{"compound": "VMo6 (10-11)", "space_group": "R-3m", "system": "11.2 Å thick", "method": "r²SCAN", "surface energy σ [J/m2]": 3.32}
{"compound": "Sr2AlGeAs", "space_group": "P-1", "system": "Ge-site Sn (Sn_Ge), sublattice concentration 1/6", "method": "HSE06", "energy of substitution [eV]": -0.15}
{"compound": "LaZrTaN3", "space_group": "P21/m", "system": "N-site C (C_N) (4-fold site), sublattice concentration 1/12", "method": "GGA-PBEsol", "mean density of states in a window of roughly ±0.4 eV centred on EF [states/eV per atom]": 0.343}
{"compound": "Ca3Au4Sn", "space_group": "R-3m", "system": "neutral Ca vacancy (V_Ca) (8-fold site), 32-atom supercell, elemental reference states", "method": "r2SCAN-L", "remark": "doubtful: it includes the strain energy of another functional's geometry", "E_form [eV]": 2.07}
{"compound": "Ca3ScNBiSb", "space_group": "C2/c", "method": "r²SCAN", "volume per atom [A^3/atom]": 24.8}
{"compound": "V9W4", "space_group": "R-3m", "system": "neutral W vacancy (Vac_W) (16-fold site), supercell size: 52 atoms, chemical potential limit: V-rich", "method": "r²SCAN", "E_form [eV]": 5.84}
{"compound": "CrB-type SrGe", "system": "Sr-site Ba (Ba_Sr), sublattice concentration 1/16", "method": "HSE12", "mean density of states in a window of roughly ±0.4 eV centred on EF [states/eV per atom]": 0.246}
{"compound": "α-NaVO3", "method": "MACE-MPA-0 (machine-learned potential)", "volume per atom [A^3/atom]": 15.3, "expt.": "NaVO3 (Cc): volume = 13.74 Å³/atom (diffraction)"}